Simulation summary

Q: What does PET-OMat-S (machine-learned potential) give for Al8P2As4BiSb (I-42m)?
A: The arithmetic mean of the Voigt and Reuss shear moduli is 35.85 GPa, the E$_{VRH}$ is 90.55 GPa, the C$_{11}$ is 97.90 GPa, the C$_{12}$ is 45.60 GPa, the C$_{13}$ is 47.73 GPa and the C$_{33}$ is 94.82 GPa.

Q: What does r²SCAN give for rhombohedral Sc$_{2}$SeTl (R3m, no. 160)?
A: The V/N is 23 Å³ per atom.

Q: What does PET-OMat-S (machine-learned potential) give for Ni6AlTe2 (I4mm)?
A: The formation energy from the elements is -0.3 eV atom⁻¹.

As measured, unstrained Si (Fd-3m) has a hole mass of 0.49 m_e (300 K).
Q: What does GFN1-xTB (tight binding) give for hexagonal diamond Si (P63/mmc) (+1.5% shear strain between [0001] and [1-100])?
A: The harmonic average of the effective mass of holes over crystal directions is 0.377 m₀, the energy difference ΔE with respect to the unstrained lattice is 0.537 meV per atom and the shear stress is 0.520 GPa.

In experiments on unstrained RbFeCl3 (P63/mmc), the ordered moment is 2 μB (for Fe, 1.6 K, neutron powder diffraction).
Q: What does LDA+U give for RbFeCl3 (Pm-3m) (+0.75% uniaxial strain along [001])?
A: The maximum atom-resolved spin moment is 3.592 Bohr magnetons.

Q: What does B1WC give for LiSb3O4F2 (Amm2)?
A: The calculated direct gap E$_{g}$,dir is 3.637 eV.

Task: estimate the HSE12 result for La4NbAs2Te (P2/m) (remark: doubtful: the run may have ended in a false, metastable or unconverged electronic or spin state).
Answer: lowest Γ-point phonon frequency excluding acoustic modes (imaginary reported as negative) -103.4 1/cm

Task: estimate the rev-vdW-DF2 result for monoclinic ordered Zr$_{0.5}$Ti$_{0.5}$Te$_{2}$ (P2/m, no. 10) (+2.4% biaxial strain in the (100) plane, other dimensions held) (remark: doubtful: the average over energy may be far from the value at the Fermi level itself, and can even change the other way).
Answer: N(E) within ~0.2 eV of E$_{F}$ 0.384 states/eV per atom

Task: estimate the HSE result for orthorhombic Co$_{2}$Mg$_{4}$NiRhSb$_{4}$ (I222, no. 23) (remark: doubtful: it includes the strain energy of another functional's geometry).
Answer: formation energy from the elements -0.4 eV atom⁻¹

Task: estimate the HSE result for Sr4AuCd3 (Pmm2).
Answer: calculated electronic band gap 0.0 eV

Q: What does GGA-PBEsol give for hexagonal CInLi (P6$_{3}$/mmc, no. 194)?
A: The formation energy from the elements is 0.7 eV atom⁻¹.

Q: What does r²SCAN give for V2Au (C2/m) (+1% biaxial strain in the (100) plane, other dimensions held)?
A: The nearest-neighbor distance averaged over all atoms is 2.569 Å, the min. V–1NN distance is 2.481 Å and the first-shell V bond distance (max.) is 3.203 Å.